MnZn in Pm3̄m, #221 by PBEsol -> average volume per atom 12.7 Å3/atom [expt.: volume = 14.47 Å³/atom (diffraction)]
LiSbSe₂ in I4₁/amd, #141, (100) plane strained biaxially by +1.5% by r²SCAN -> average volume per atom 23.5 Å3/atom
CSi₉ in Cm, #8, uniaxial [001] strain of -2.4% by SevenNet-0 (machine-learned potential) -> average volume per atom 17.8 Å3/atom
TaP in I4₁md, #109, uniaxial [100] strain of -2.4% by PBEsol -> average volume per atom 15.3 Å3/atom
Dy₃Cr₆Zn₂ in I4̄2m, #121 by PBE -> average volume per atom 18.4 Å3/atom
Mo3W5N8 in C2/m, +2.4% uniaxial strain along [001] by MACE-MPA-0 (machine-learned potential) -> average volume per atom 10.1 Å3/atom
Hf₂Zr₃N₅ in R3̄m, #166, uniaxial [010] strain of -0.5% by PBE -> average volume per atom 12.0 Å3/atom
wurtzite GaSb in P63mc, started as wurtzite by PBE -> average volume per atom 30.0 Å3/atom
TiTe in F-43m by PBE -> average volume per atom 32.2 Å3/atom [expt.: TiTe (P63/mmc): volume = 20.34 Å³/atom (diffraction)]
AlZrTaC₃ in C2, #5 by SevenNet-0 (machine-learned potential) -> average volume per atom 11.5 Å3/atom
InB₂As₃ in P6̄m2, #187, P = 2 GPa by PBE+D3(BJ) -> average volume per atom 17.6 Å3/atom
SiGe in Pmna, #53 by PBEsol -> average volume per atom 21.3 Å3/atom
orthorhombic MgSiN2 in Pna21, +2% biaxial strain in the (010) plane by LDA -> average volume per atom 10.7 Å3/atom
tetragonal SiS₂ in I4̄2d, #122, (001) plane strained biaxially by +1.5% by PBEsol -> average volume per atom 21.9 Å3/atom [expt.: unstrained SiS2 (I-42d): volume = 21.34 Å³/atom (diffraction)]
KMgLaH₆ in P3m1, #156 by r²SCAN -> average volume per atom 11.7 Å3/atom
Au₂CuSn₃ in Cmc2₁, #36, (001) plane strained biaxially by +2% by PBE -> average volume per atom 23.0 Å3/atom
Bi₄PO₄I in C2/m, #12, (001) plane strained biaxially by -0.75% by PBEsol -> average volume per atom 19.1 Å3/atom
Ga₂AlP₂Sb in P3m1, #156 by PBEsol -> average volume per atom 22.9 Å3/atom
CoCu₂Al₆ in I4/mmm, #139, P = 3 GPa by MS2 -> average volume per atom 15.1 Å3/atom
LiMnVF₆ in P4₂nm, #102 by PBEsol -> average volume per atom 11.5 Å3/atom [expt.: volume = 11.72 Å³/atom (293 K, diffraction)]
Na2Ti2Sb2O in I4/mmm, +3.6% biaxial strain in the (110) plane by PBE -> average volume per atom 21.7 Å3/atom [expt.: unstrained Na2Ti2Sb2O (I4/mmm): volume = 20.40 Å³/atom (diffraction)]
Zn₂SSe in P3m1, #156, (0001) plane strained biaxially by -1.6% by Stillinger-Weber (force field) -> average volume per atom 20.9 Å3/atom
TiSiN₂O in Cc, #9 by SevenNet-0 (machine-learned potential) -> average volume per atom 14.5 Å3/atom
Ge₃Si₃N₈ in Pm, #6 by WC -> average volume per atom 11.6 Å3/atom
AgIn in P6̄m2, #187 by PBEsol -> average volume per atom 19.9 Å3/atom
SrPbZr2O6 in P4/mmm by PBE -> average volume per atom 14.6 Å3/atom
CoCuGe2 in Pmn21, -0.5% biaxial strain in the (100) plane by SevenNet-0 (machine-learned potential) -> average volume per atom 13.9 Å3/atom
Ag₃Co in Imm2, #44 by PBEsol -> average volume per atom 15.2 Å3/atom
LiAlS2 in P3m1, +1.5% biaxial strain in the (0001) plane by PBEsol -> average volume per atom 19.8 Å3/atom
InBNAs in P3m1 by MACE-MPA-0 (machine-learned potential) -> average volume per atom 15.6 Å3/atom
Na4HgSb2 in R-3m by PBEsol -> average volume per atom 33.2 Å3/atom
4H-ZnS by r²SCAN -> average volume per atom 19.6 Å3/atom [expt.: volume = 19.81 Å³/atom (4-layer polytype, diffraction)]